Computed values

At the DFT-LDA level, As incorporated on the S sublattice (As(S)) in a sheet of ordered AlTe0.5Se0.25S0.25 (substitution level 1/4) (remark: doubtful) shows a CBM depth below vacuum of 5.19 eV.

According to DFT (PBEsol), the (10-10) surface of Al-Cu compound Al2Cu (space group P-3m1) (14.7 Å thick film) has a workfunction of 4.26 eV.

At the DFT (PBEsol) level, the (101) surface of indium telluride (InTe) (space group I4/mcm) (8.1 Å thick film) shows a computed energy gap of 0.16 eV. Experimentally, bulk InTe (I4/mcm) has a band gap of 0.22 eV (polycrystal, optical absorption).

According to DFT (PBEsol), a neutral Si vacancy (site 1 of 2) in HfMoSi2C4 (space group P3m1) (32-atom cell) has a D(E) averaged from about 0.4 eV below to about 0.4 eV above EF of 0.369 states/eV per atom.

According to PET-OMat-S (machine-learned potential), Pb2Si2Ge3C (space group Fmm2) has a cell volume per atom of 23.5 Å³/atom.

According to RPBE, the (010) surface of aluminum gallium arsenide (Al2GaAs3) (space group Imm2) (6.1 Å thick film) has a CBM depth below vacuum of 4.59 eV.

At the MACE-MPA-0+D3(BJ) (machine-learned potential) level, calcium magnesium oxide (CaMgO4) (space group P2_1/c) shows a cell volume per atom of 11.3 Å³/atom.

At the r2SCAN meta-GGA level, ordered Sn0.25Si0.75 (space group P3m1) shows a computed E_LUMO − E_HOMO of 0.151 eV.